Within HSE06@PBE, an ultrathin sheet of Sb₂SeTe₂ (+3% uniaxial strain along a shortest lattice vector) is found to have a computed band gap of 0.8 eV.
Measurements on unstrained ZrSiO4 (body-centred tetragonal, I41/amd) find a band gap of 6.5 eV (approximate experimental value). zircon-type ZrSiO₄ (+3% biaxial strain in the (100) plane) was studied in HSE06@PBE, where its computed band gap equals 6.5 eV.
Within DFT-PBEsol, ordered Zr₀.₂₅Ti₀.₇₅Se₂ [P4̄m2, no. 115] (-2% biaxial strain in the (100) plane) is found to have a computed band gap of 0.0 eV.
When Ga4PAs3 (alloy, F-43m) is measured, the band gap is 1.72 eV (film, photoluminescence). Ga4PAs3 [Amm2] (+3% biaxial strain in the (001) plane) was studied in GW (G₀W₀@PBE), where its computed band gap equals 1.0 eV.
Mg₃SSeTe [P3m1, no. 156] (at 2 GPa) was studied in GW (G₀W₀@PBE), where its computed band gap equals 2.7 eV.
Within PBE0@PBE, HgZnMgTe₃ [Imm2, no. 44] (+1% biaxial strain in the (001) plane) is found to have a computed band gap of 2.1 eV.
Within DFT-PBEsol, BaAg2O2 [I41/amd] (on the lattice of SrAg2O2) is found to have a computed band gap of 1.8 eV.
Within DFT-PBE, IrW₃Ti₄Si₈ [Pm, no. 6] (+2% uniaxial strain along [010]) is found to have a computed band gap of 0.0 eV.
As measured, AgCl (Fm-3m) has a band gap of 3.0 eV. Within GW (G₀W₀@LDA), rock-salt AgCl [Fm-3m] is found to have a computed band gap of 2.4 eV.
Within PBE0@PBE, ZrGeSi₂O₈ [P3m1, no. 156] is found to have a computed band gap of 6.7 eV.
Experimentally, unstrained CdTe (F-43m) has a band gap of 1.5 eV (bulk). CdTe (+2.4% uniaxial strain along [110]) was studied in revPBE+D3(BJ), where its computed band gap equals 0.7 eV.
Experimentally, unstrained Bi2O3 (P21/c) has a band gap of 2.8 eV (approximate). Bi₂O₃ [Fd3̄m, no. 227] (-0.5% biaxial strain in the (111) plane) was studied in HSE06@PBE, where its computed band gap equals 3.8 eV.
MoSnS₄ [P6̄m2, no. 187] (+1.5% biaxial strain in the (0001) plane) was studied in PBE+D3(BJ), where its computed band gap equals 0.0 eV.
FeI₂ [P4/mmm, no. 123] (on the lattice of CuI2) was studied in DFT (LDA), where its computed band gap equals 0.0 eV.
Measurements on ZnO (P63mc) find a band gap of 3.3 eV (298 K). ZnO was studied in PBE0@PBE, where its computed band gap equals 3.4 eV.
Within HSE06@PBE, AsSbSeTe2 [Cm] (remark: doubtful: the gap is so narrow that the bands may be crossed or inverted) is found to have a computed band gap of 0.1 eV.
ZnSiN₂ [R3m, no. 160] (+2.4% biaxial strain in the (0001) plane) was studied in PBE0@PBE, where its computed band gap equals 2.6 eV.
When ZrS2 (P-3m1) is measured, the band gap is 1.7 eV. Within DFT-PBE, ZrS2 [P42/nmc] is found to have a computed band gap of 0.8 eV.
Be3InPBi2 [P-6m2] was studied in DFT-r2SCAN, where its computed band gap equals 0.0 eV.
Within DFT-PBEsol, ZnMnTa [Ama2, no. 40] is found to have a computed band gap of 0.0 eV.
Within rVV10, ScB3N4 [Imm2] (at 3 GPa) is found to have a computed band gap of 1.8 eV.
Y₅LaO₉ [Cm, no. 8] was studied in DFT-PBE, where its computed band gap equals 3.9 eV.
Al₆PAs₅ [P3m1, no. 156] was studied in PBE0, where its computed band gap equals 2.8 eV.
GeSc₂Te₄ [Cmme, no. 67] was studied in PW91, where its computed band gap equals 0.0 eV.